Computed values

hexagonal SbTaS2Se2 (P-6m2), -0.5% uniaxial strain along [11-20] / vdW-DF-C09 / density of states within about 0.2 eV of the Fermi level 0.602 states/eV per atom
Zn2Ga2C3 (R3m) / DFT-PBEsol / density of states within about 0.2 eV of the Fermi level 0.474 states/eV per atom
tetragonal VNbO4 (I-4m2) / DFT-PBEsol / density of states within about 0.2 eV of the Fermi level 0.575 states/eV per atom / spin polarisation near the Fermi level 89.72 % / largest spin moment on one atom 1.647 μB
ThAu (Cmcm), +3% biaxial strain in the (001) plane / DFT-r2SCAN / density of states within about 0.2 eV of the Fermi level 1.045 states/eV per atom / energy relative to the unstrained cell 14.37 meV/atom / mean in-plane stress, positive in tension 2.708 GPa
tetragonal ReRh (P4/mmm), +1% uniaxial strain along [110] / DFT (LDA) / density of states within about 0.2 eV of the Fermi level 0.979 states/eV per atom / mean Fermi velocity 5.003 10⁵ m/s
rhombohedral PtCo3GeSi3 (R3) / DFT-PBEsol / density of states within about 0.2 eV of the Fermi level 0.442 states/eV per atom
monoclinic RuPdNi2Ge4 (Pm), +1% biaxial strain in the (001) plane / DFT-r2SCAN / density of states within about 0.2 eV of the Fermi level 0.351 states/eV per atom / energy relative to the unstrained cell 1.995 meV/atom / mean in-plane stress, positive in tension 2.266 GPa
hexagonal LaHf3Bi5 (P-62m), at 3 GPa / RPBE / density of states within about 0.2 eV of the Fermi level 0.490 states/eV per atom
rhombohedral ScRuFe2O6 (R3) / DFT-PBEsol / density of states within about 0.2 eV of the Fermi level 0.417 states/eV per atom / spin polarisation near the Fermi level -80.97 % / largest spin moment on one atom 3.568 μB
hexagonal HfWN2 (P-6m2) / DFT (LDA) / density of states within about 0.2 eV of the Fermi level 0.177 states/eV per atom / mean Fermi velocity 2.887 10⁵ m/s
ε-TaN (P-62m), -2% biaxial strain in the (0001) plane / DFT (LDA) / density of states within about 0.2 eV of the Fermi level 0.090 states/eV per atom / energy relative to the unstrained cell 20.65 meV/atom / mean in-plane stress, positive in tension -15.38 GPa
TiCl3, sheet / DFT-PBE / density of states within about 0.2 eV of the Fermi level 0.778 states/eV per atom / spin polarisation near the Fermi level 100 % / largest spin moment on one atom 0.848 μB
orthorhombic Nb4ZrN5 (Immm) / DFT-PBE / density of states within about 0.2 eV of the Fermi level 0.367 states/eV per atom
tetragonal CoAgZn2 (P4/mmm), -1% biaxial strain in the (001) plane / DFT-r2SCAN (remark: doubtful) / density of states within about 0.2 eV of the Fermi level 0.512 states/eV per atom
trigonal Hf2MoN3 (P-3m1) / LAK / density of states within about 0.2 eV of the Fermi level 0.441 states/eV per atom
rhombohedral Co3GeSi4 (R3) / r²SCAN+rVV10 / density of states within about 0.2 eV of the Fermi level 0.605 states/eV per atom
tetragonal LiBiPb2O6 (P4/mmm) / DFT-PBEsol (remark: doubtful) / density of states within about 0.2 eV of the Fermi level 0.093 states/eV per atom
monoclinic SnWS2Se2 (P2/m) / DFT-PBEsol / density of states within about 0.2 eV of the Fermi level 0.409 states/eV per atom
cubic TiMoCo4 (F-43m) / AM05 / density of states within about 0.2 eV of the Fermi level 1.705 states/eV per atom
orthorhombic ordered Hf0.5Ti0.5Ge (Cmmm), +2.25% biaxial strain in the (100) plane / PW91 / density of states within about 0.2 eV of the Fermi level 0.470 states/eV per atom
AlTaSe2Te2, sheet, -3% uniaxial strain along a shortest lattice vector / DFT-PBEsol / density of states within about 0.2 eV of the Fermi level 0.249 states/eV per atom / uniaxial stress, positive in tension -1.744 N/m
monoclinic Hf4ZnSn (C2/m), -3% biaxial strain in the (001) plane / DFT-PBEsol / density of states within about 0.2 eV of the Fermi level 0.530 states/eV per atom / energy relative to the unstrained cell 15.92 meV/atom / mean in-plane stress, positive in tension -3.899 GPa
Na6CSe (P-6m2) / PBE+D3(BJ) / density of states within about 0.2 eV of the Fermi level 0.220 states/eV per atom
tetragonal CaMn2Ge2 (I4/mmm) / DFT-PBE / density of states within about 0.2 eV of the Fermi level 0.550 states/eV per atom / spin polarisation near the Fermi level -31.94 % / largest spin moment on one atom 2.342 μB [observed: ordered moment 2.67 μB (for Mn, 2 K, neutron powder diffraction)]